trigonal SnTlYI6 (space group P312) by MS-PBEl (remark: doubtful) → electron band mass 0.98 m₀
hexagonal SiO2 (space group P6_322), +1.6% strain applied along the [0001] axis by HSE06 hybrid DFT → calculated lowest direct band-gap energy E_dir 7.336 eV, strain energy 2.886 meV/atom, σ (uniaxial, tension positive) 3.666 GPa; vs measured: unstrained SiO2 (P42/mnm): optical gap 8.75 eV (single crystal, 290 K, optical absorption threshold)
orthorhombic ordered CsBr0.75I0.25 (space group Cmmm) by DFT (PBEsol) → V/N 48.8 A^3/atom
orthorhombic HgSe (space group Pnma), ε_biax = -2.25% in the (100) plane, all other strains zero by PET-OMAD-S+D3(BJ) (machine-learned potential) (remark: doubtful: it relaxed to a cell whose proportions differ from the given one's by over 8%) → frequency of the lowest Γ-point optical mode (negative values denote imaginary frequencies) 19.77 1/cm
tetragonal MgNb2Sc (space group P4/mmm) by DFT (PBEsol) → orientationally averaged unscreened plasma frequency 4.450 eV, intraband plasma frequency ω_p (E ∥ ab) 4.468 eV, intraband plasma frequency ω_p (E ∥ c) 4.413 eV, directionally averaged resistivity–mean free path product 9.456 10⁻¹⁶ Ω m², product of resistivity and electron mean free path in the ab plane 9.240 10⁻¹⁶ Ω m², bulk resistivity × MFP, c direction 9.920 10⁻¹⁶ Ω m²
H5NBr2 (space group Imm2) by PBEsol+D3(BJ) → V/N 14.7 A^3/atom
cubic PdPtZr6 (space group Pm-3) by MACE-MPA-0 (machine-learned potential) (remark: without LO-TO splitting) → highest phonon wavenumber at q = 0 (without LO–TO splitting) 177 1/cm
cubic AlCoIrZr (space group F-43m), +2.4% (001) biaxial strain by WC → electronic DOS in a window of about ±0.2 eV centered on the Fermi energy 0.378 states/eV per atom, mean magnitude of the group velocity on the Fermi surface 3.577 10⁵ m/s, spin polarisation in the vicinity of the Fermi level 64.53 %, largest atomic spin magnetic moment 0.968 μB